AM05 gives ZrNbV2N4 in Pmm2 (remark: doubtful: it includes the strain energy of another functional's geometry) a formation energy of -1.51 eV per atom. AFQMC predicts that AuSr2Sb in Fm-3m has a cohesive energy of 3.401 eV/atom. DFT-PBEsol predicts that Cs2TeS2 in Cmc2_1 (remark: without LO-TO splitting) has a highest zone-center phonon of 325 cm⁻¹. hybrid DFT (HSE06) predicts that BaSrAs2 in P-6m2 has a calculated band gap of 0.69 eV. HSEsol predicts that RuAlAs in P4/nmm has a calculated band gap of 0.00 eV. PET-MAD-S 1.6+D3(BJ) (machine-learned potential) predicts that CaFe2O4-type strontium indium oxide (under biaxial strain of +0.8% in the (001) plane) has a volume of 13.3 Å³ per atom. As measured, unstrained SrIn2O4 (Pnma) has a volume of 13.10 Å³/atom (diffraction). hybrid DFT (HSE06) predicts that Ga4Ba2Te3Se5 in Pm has a formation energy of -1.13 eV per atom. DFT-PBEsol gives discandium trisulfide (Sc2S3) in C2/m (uniaxial [010] strain of -2.25%) an energy relative to the unstrained cell of 3.845 meV/atom and a uniaxial stress, positive in tension of -2.690 GPa. DFT-PBEsol predicts that InHf in P4/nmm has a density of states within about 0.2 eV of the Fermi level of 0.685 states/eV per atom, a mean Fermi velocity of 4.253 10⁵ m/s, a Drude plasma energy (mean over directions) of 4.871 eV, a Drude plasma energy (in the basal plane) of 5.361 eV, a resistivity times mean free path, ρλ (mean over directions) of 12.50 10⁻¹⁶ Ω m² and a resistivity times mean free path, ρλ (in the basal plane) of 10.19 10⁻¹⁶ Ω m². r2SCAN+SOC gives VHf3C2N2 in P4mm a density of states within about 0.2 eV of the Fermi level of 0.326 states/eV per atom, a largest spin moment on one atom of 1.840 μB and a largest orbital moment on one atom, in size of 0.033 μB. MS-PBEl predicts that AuRaSF in P4/nmm has a hole mass (harmonic mean over directions) of 0.676 m_e. DFT-PBEsol gives Pd5Ru in P-62m (remark: without LO-TO splitting) a highest zone-center phonon of 230 cm⁻¹. PET-MAD-S 1.6 (machine-learned potential) gives Cs2Na3H5 in C2/m a lowest optical phonon at the zone centre (negative if imaginary) of 49.31 cm⁻¹. rev-vdW-DF2 predicts that Ag5Ti in P4/mmm has a density of states within about 0.2 eV of the Fermi level of 0.702 states/eV per atom. r2SCAN+rVV10 gives Cr2VS6 in P-31m a formation energy of -0.93 eV per atom. hybrid DFT (HSE06) predicts that Hg3Cd2STe4 in Cm has a calculated smallest direct gap of 0.375 eV.